First-principles data

monoclinic C₁₀H₁₂N₂ (Cc) | PET-OMat-S+D3(BJ) (machine-learned potential) (remark: doubtful: it relaxed to a cell whose proportions differ from the given one's by over 8%) | volume: 8 A^3/atom; vs experiment: volume = 8.86 Å³/atom (100 K, diffraction)
trigonal Ti₂RhCu₃Al₂ (P3m1) | DFT-PBEsol | volume: 14 A^3/atom
MgZr2Mo (P4/mmm), +1.5% uniaxial strain along [001] | DFT-PBEsol | volume: 20 A^3/atom
triclinic Zr₃Ti₃N (P1), under an applied pressure of 6 GPa | DFT-PBEsol | volume: 17 A^3/atom
orthorhombic KTe (dipotassium ditelluride) (Pbam) | DFT-r2SCAN | volume: 36 A^3/atom; vs experiment: KTe (P63/mmc): volume = 42.70 Å³/atom (diffraction)
tetragonal LaHgGa₂Al₄ (P4/mmm) | DFT-r2SCAN | volume: 21 A^3/atom
hexagonal MoPt₃Co₂ (P6̄m2) | DFT-PBEsol | volume: 14 A^3/atom
rhombohedral V₂Mn₃CoSn₂ (R3m) | optB88-vdW | volume: 13 A^3/atom
ε-Bi2O3 (Pccn), -2.4% biaxial strain in the (001) plane | DFT-r2SCAN | volume: 17 A^3/atom; vs experiment: unstrained Bi2O3 (Pccn): volume = 17.62 Å³/atom (293 K, diffraction)
CuAu3Ag2In4Sn2 (C2) | PET-MAD-S 1.6 (machine-learned potential) | volume: 22 A^3/atom
orthorhombic Pd₃Se₂ (Cmcm) | vdW-DF3-opt2 | volume: 17 A^3/atom
monoclinic YAuGa (C2/m) | r²SCAN+rVV10 | volume: 20 A^3/atom
tetragonal Au₅AgSb (P4/mmm), -1.5% (100) biaxial strain | DFT-r2SCAN | volume: 20 A^3/atom
monoclinic Hf₃Te₂Se (C2/m) | rev-vdW-DF2 | volume: 23 A^3/atom
La2Ni4InSi3 (P-4m2), -3% uniaxial strain along [100] | DFT-r2SCAN | volume: 17 A^3/atom
Sn3Zn2Te5 (R-3m) | DFT-PBEsol | volume: 27 A^3/atom
trigonal Cd₂Be₄Se₃Te₃ (P3m1), +1.6% (0001) biaxial strain | GAM | volume: 26 A^3/atom
cubic HfMnCoRh (F4̄3m), +1% [001] uniaxial strain | MACE-MPA-0 (machine-learned potential) | volume: 15 A^3/atom
monoclinic BaAl₂ZrO₆ (P2₁/c), under an applied pressure of 2.5 GPa | rigid-ion Morse (force field) | volume: 13 A^3/atom
Zr4RhGa (P4/mcc) | DFT-PBEsol | volume: 20 A^3/atom
BiSb3S2Se2Te2 (Pm), -3.6% uniaxial strain along [100] | PET-MAD-S 1.6+D3(BJ) (machine-learned potential) | volume: 29 A^3/atom
chalcopyrite cadmium germanium arsenide | HSE12 | volume: 25 A^3/atom
orthorhombic VSe (vanadium monoselenide) (Cmcm) | DFT-r2SCAN | volume: 18 A^3/atom; vs experiment: VSe (P63/mmc): volume = 16.59 Å³/atom (diffraction)
rhombohedral Be₂Mg₅S₄Se₃ (R3m) | DFT-r2SCAN | volume: 22 A^3/atom
cubic IrSn₂ (Fm3̄m), -0.8% (001) biaxial strain | PET-MAD-S 1.6 (machine-learned potential) | volume: 21 A^3/atom; vs experiment: unstrained IrSn2 (Fm-3m): volume = 21.22 Å³/atom (diffraction)
TaAu6Ni2 (C2/m) | DFT-r2SCAN | volume: 16 A^3/atom
hexagonal ZrNi₂Ge (P6₃/mmc), +0.8% (0001) biaxial strain | SevenNet-0 (machine-learned potential) | volume: 15 A^3/atom
trigonal HfV₃S₅Te₃ (P3m1) | rev-vdW-DF2 | volume: 21 A^3/atom
tetragonal SrRh₂SiGe (I4mm) | PET-MAD-S 1.6 (machine-learned potential) | volume: 19 A^3/atom
monoclinic Ru₂CuAl₆ (C2/c), -1% [010] uniaxial strain | PET-OMat-S (machine-learned potential) | volume: 17 A^3/atom
orthorhombic CsNpCuS₃ (Cmcm) | DFT-PBEsol | volume: 25 A^3/atom; vs experiment: volume = 25.55 Å³/atom (100 K, diffraction)
trigonal ScGaN₂ (P3m1), under an applied pressure of 6 GPa | PET-MAD-S 1.6 (machine-learned potential) | volume: 12 A^3/atom